Computed values

Crystal	Symmetry	Case	Method	Mean atomic volume [A^3/atom]	experiment
trigonal CsZnAlF$_6$	P312	-	SCAN+rVV10	16.5	-
trigonal LiRuF$_6$	P312	-	CHGNet 0.3.0 (machine-learned potential)	12.9	-
tetragonal Pb$_2$CdSnTe$_4$	P4mm	-	DFT-HSE06	32.5	-
orthorhombic SrCaIr$_4$Ge$_4$	Cmmm	-	DFT-HSE06	18.3	-
BaCa	Cmmm	-	DFT-PBEsol	48.2	-
cubic MnGa$_4$	Im$\bar{3}$m	-	DFT-HSE06	18.1	-
hexagonal aluminum antimonide	P6$_3$/mmc	-	DFT-PBEsol	23.0	AlSb (F-43m): volume = 28.86 Å³/atom (diffraction)
Ta2ZrGe6	C222	-	SevenNet-l3i5 (machine-learned potential)	17.1	-
tetragonal magnesium boron nitride	P4/mmm	under biaxial strain of -1% in the (001) plane	DFT (LDA)	10.1	unstrained Mg3BN3 (P63/mmc): volume = 12.46 Å³/atom (diffraction)
BaNbCuAs2	I-4m2	-	MACE-MPA-0 (machine-learned potential)	22.9	-
Ca2Rh3In	R-3m	-	DFT-r2SCAN	19.1	-
monoclinic TlSeO$_3$F	P2$_1$/m	-	DFT (LDA)	15.7	-